DFT results

hafnium disulfide [P63/mmc] | rev-vdW-DF2 | lowest optical phonon frequency at Γ (imaginary shown as negative) 19.53 cm^-1
IrNiGe [Pmn21] | optB88-vdW | density of states within about 0.4 eV of the Fermi energy 0.613 states/eV per atom
ordered Ga0.5Al0.5Sb [P3m1], -1.5% equibiaxial strain in (10-10), other strain components zero | PET-OMAD-S (machine-learned potential) (remark: without LO-TO splitting) | top zone-centre optical mode 337 cm^-1
Mg4PbSi [R3m] | r2SCAN+rVV10 | density of states within about 0.2 eV of the Fermi energy 0.304 states/eV per atom
inverse spinel magnesium gallate [Imma], -1.6% [010] uniaxial strain | GLLB-SC (remark: doubtful) | hole eff. mass (directional harmonic avg.) 1.046 m₀
zinc-blende Si0.5Ge0.5, 2 GPa | DFT (PBEsol) | atomic volume 21.0 A^3/atom
ZrSSe [P3m1] | PBE+D3(BJ) | atomic volume 22.9 A^3/atom
Ta5W3 [Im-3m] | WC | density of states within about 0.2 eV of the Fermi energy 0.940 states/eV per atom
gamma-TiCu [P4/nmm] | SevenNet-l3i5 (machine-learned potential) | atomic volume 14.4 A^3/atom [measured: volume = 14.22 Å³/atom (diffraction)]
tin disulfide [I-42d] | PBEsol+D3(BJ) | computed band-gap energy 1.38 eV [measured: SnS2 (P-3m1): band gap = 2.17 eV]
NaAlSi [P4/nmm] | SevenNet-l3i5 (machine-learned potential) | Hill shear modulus 14.52 GPa | VRH-averaged elastic modulus E 37.89 GPa | elastic tensor component C11 59.64 GPa | elastic tensor component C12 18.50 GPa | elastic tensor component C13 20.20 GPa | elastic tensor component C33 54.40 GPa
ordered Zr0.5Ti0.5N [P4/mmm] | DFT (PBE) | lattice parameter a 3.152 Å | cell length c 4.436 Å | mass density 6.294 g/cm^3 | average nearest-neighbor distance 2.218 Å
Hf3V2S2Se8 [P3m1], +0.8% uniaxial strain along [1-100] | PBE+D3(BJ) | atomic volume 21.6 A^3/atom
Ag2NiSn [Pm], +2.25% biaxial strain in the (001) plane, other dimensions held | PW91 | density of states within about 0.2 eV of the Fermi energy 0.513 states/eV per atom | elastic strain energy 11.44 meV per atom | direction-averaged in-plane stress σ_ip (positive for tension) 4.171 GPa
Hf4AuCu [C2/m], biaxially strained by -2% in the (001) plane | DFT (PBE) | lattice parameter a 11.64 Å | length of lattice vector b 3.155 Å | cell length c 6.558 Å | mass density 13.96 g/cm^3 | average nearest-neighbor distance 2.869 Å | shortest bond length from Cu to its first coordination sphere 2.839 Å
Hf3Mo3Sn2 [R32] | DFT (PBEsol) | density of states within about 0.2 eV of the Fermi energy 0.981 states/eV per atom
Li4InGe [P-6m2] | DFT (PBEsol) (remark: doubtful: it includes the strain energy of another functional's geometry) | formation enthalpy -0.24 eV atom⁻¹
Ba2BiTaO6 [Amm2] | DFT (PBE) (remark: doubtful: it includes the strain energy of another functional's geometry) | formation enthalpy -2.40 eV atom⁻¹
Co2NiSi6 [P-3m1] | DFT (PBE) | atomic volume 12.9 A^3/atom
Cu2HgCl4 [I-42m] | GFN1-xTB (tight binding) (remark: doubtful: it relaxed to a cell whose proportions differ from the given one's by over 8%) | bulk modulus 17 GPa
HfZr2SiO8 [C2/m], -1% [100] uniaxial strain | DFT (PBEsol) | computed min. direct gap 2.563 eV
Li4Rh2MgPb [R3m] | MACE-MPA-0 (machine-learned potential) | formation enthalpy -0.28 eV atom⁻¹
ordered AlP0.5As0.5 [R3m], biaxially strained by +3% in the (0001) plane | GW (G₀W₀@PBE) | computed min. direct gap 2.441 eV
bcc strontium | DFT (PBEsol) | mass density 2.840 g/cm^3 | average nearest-neighbor distance 4.052 Å | lattice parameter a 4.679 Å | average distance from the Sr site to its 8 nearest neighbors 4.052 Å [measured: density = 2.52 g/cm³ (γ, bcc, high-temperature phase, actual measurement temperature unclear), a = 4.85 Å (γ (bcc), high-temperature phase)]
hexagonal Ni2In | PW91 (remark: doubtful: it includes the strain energy of another functional's geometry) | formation enthalpy 0.07 eV atom⁻¹
wurtzite-derived zinc silicon nitride, +6.75% [010]/[001] shear strain | HSE06@PBE | computed min. direct gap 4.803 eV
ordered Ga1.5Al0.5O3 [Cm], 3 GPa | PBE0@PBE | computed min. direct gap 5.391 eV [measured: Ga1.5Al0.5O3 (alloy, monoclinic beta, C2/m): band gap = 5.15 eV (film, XPS energy loss onset)]
zinc-blende magnesium selenide | DFT (PBEsol) | Hill shear modulus 15.07 GPa | VRH-averaged elastic modulus E 40.93 GPa | elastic tensor component C11 59.12 GPa | elastic tensor component C12 42.46 GPa | elastic tensor component C44 22.40 GPa
Mn5NiO8 [R-3m] | DFT (PBE) (remark: not the ground state) | computed band-gap energy 0.00 eV
LuGa3O6 [R3] | DFT (PBE) | atomic volume 11.0 A^3/atom
ordered LaScSn0.5Si0.5 [I4mm], biaxially strained by +0.5% in the (001) plane | MACE-MPA-0 (machine-learned potential) | elastic strain energy 0.434 meV per atom | direction-averaged in-plane stress σ_ip (positive for tension) 0.506 GPa
VTaCSi [R3m], biaxially strained by +2.4% in the (0001) plane | DFT (PBE) | lattice parameter a 3.113 Å | cell length c 18.97 Å | mass density 8.510 g/cm^3 | average nearest-neighbor distance 2.241 Å | shortest bond length from Ta to its first coordination sphere 2.180 Å | longest Ta bond length in the first coordination shell 2.180 Å